* BaLa2In2Se7 (Pbam): vdW-DF-cx heat of formation -1.48 eV per atom
* RbSb (P212121): r2SCAN+rVV10, corrected for spin-orbit coupling heat of formation -0.57 eV per atom; vs observed: formation enthalpy -100 kJ/mol (298.15 K, National Bureau of Standards selected value)